Calculated properties

MgCd2Te3 in Cmc21, -0.75% uniaxial strain along [001] | r2SCAN | calculated band gap: 1.87 eV
Mo<sub>2</sub>H in I4<sub>1</sub>/amd, tetragonal | PBEsol | elastic constant C33: 420.8 GPa | elastic constant C44: 60.19 GPa | Poisson's ratio (Hill average): 0.366 | longitudinal speed of sound in a polycrystal: 6.115 km/s | transverse speed of sound in a polycrystal: 2.815 km/s | elastic Debye temperature: 424.7 K
Nb<sub>3</sub>CuAu<sub>2</sub>Zn<sub>6</sub> in Cmmm, orthorhombic | r2SCAN | lowest optical phonon at the zone centre (negative if imaginary): 50.65 cm⁻¹
CuF<sub>3</sub> in P6<sub>3</sub>22, hexagonal, -3% (10-10) biaxial strain | HSE06 | calculated smallest direct gap: 0.396 eV | energy relative to the unstrained cell: -55.96 meV/atom | mean in-plane stress, positive in tension: -2.469 GPa
kesterite Li<sub>2</sub>CuPS<sub>4</sub> | r2SCAN | mean electron mass: 1.26 m_e
Zr<sub>2</sub>RuGe in P2<sub>1</sub>/m, monoclinic, with the lattice vectors of Zr<sub>2</sub>CoGe | HSE06 (remark: without LO-TO splitting) | top optical phonon: 266 cm-1
La<sub>3</sub>ZnCd<sub>2</sub> in P4/mmm, tetragonal, with the lattice vectors of La<sub>3</sub>ZnIn<sub>2</sub> | PBEsol | density of states within about 0.2 eV of the Fermi level: 1.074 states/eV per atom | Drude plasma energy (mean over directions): 3.658 eV | Drude plasma energy (in the basal plane): 3.683 eV | Drude plasma energy (along c): 3.609 eV | resistivity times mean free path, ρλ (mean over directions): 15.70 10⁻¹⁶ Ω m² | resistivity times mean free path, ρλ (in the basal plane): 14.93 10⁻¹⁶ Ω m²
ordered Ga<sub>0.5</sub>Al<sub>0.5</sub>N in R-3m, rhombohedral, at a pressure of 4.5 GPa | PBEsol+SOC | calculated band gap: 2.46 eV
KPtF<sub>6</sub> in R-3, rhombohedral | rVV10 (remark: doubtful: it includes the strain energy of another functional's geometry) | energy of formation: -1.86 eV/atom
PbSe<sub>2</sub> in I4/mcm, tetragonal, ε_[100] = +0.75%, uniaxial | GFN1-xTB (tight binding) | volume: 23.3 Å³/atom
ScVO<sub>4</sub> in Cmcm, orthorhombic | PBEsol | mean electron mass: 1.07 m_e
ordered Cu<sub>2</sub>Sn<sub>0.5</sub>Si<sub>0.5</sub>S<sub>3</sub> in Cm, monoclinic | PBEsol (remark: doubtful: the gap is so narrow that the bands may be inverted) | hole mass (harmonic mean over directions): 0.835 m_e
KCuF2 in R-3m | SevenNet-l3i5 (machine-learned potential) | volume: 21.3 Å³/atom
HfSSe in P3m1, trigonal | r2SCAN+rVV10 | calculated smallest direct gap: 1.938 eV
K2Li2SSe in P4mm | HSE06 | volume: 23.0 Å³/atom
RuCuAl<sub>6</sub> in Fm-3m, cubic | r2SCAN | longitudinal speed of sound in a polycrystal: 6.264 km/s | transverse speed of sound in a polycrystal: 2.875 km/s | elastic Debye temperature: 397.9 K
L10 MnPd in P4/mmm, tetragonal | HSE06 | density of states within about 0.4 eV of the Fermi level: 0.240 states/eV per atom | largest spin moment on one atom: 4.517 μB; vs observed: MnPd (CuAuI type, P4/mmm): ordered moment 4.4 μB (for Mn, 298 K, neutron diffraction)
CsKAgSb in P2<sub>1</sub>/m, monoclinic, -1.2% (001) biaxial strain | r2SCAN | volume: 37.7 Å³/atom
Ce<sub>3</sub>GaN in Pm-3m, cubic | AM05 | bulk modulus: 82 GPa
Zn<sub>2</sub>TiSnO<sub>6</sub> in R3, rhombohedral | PBEsol+DMFT | calculated band gap: 3.83 eV
BeO in P4<sub>2</sub>/mnm, tetragonal | evGW0@PBEsol | calculated smallest direct gap: 10.29 eV; vs observed: BeO (wurtzite, P63mc): band gap 10.6 eV
BaIr<sub>2</sub>Cu in R3m, rhombohedral, -2.4% (0001) biaxial strain | PBEsol | volume: 21.3 Å³/atom
ordered Cd<sub>0.25</sub>Hg<sub>0.5</sub>Zn<sub>0.25</sub>Te in Pm, monoclinic | PET-OMAD-S+D3(BJ) (machine-learned potential) | transverse speed of sound in a polycrystal: 1.380 km/s | elastic Debye temperature: 146.7 K
Co2FeSn3 in Cmmm | r2SCAN (remark: not the ground state; doubtful: it relaxed to a cell whose proportions differ from the given one's by over 8%) | energy of formation: 0.06 eV/atom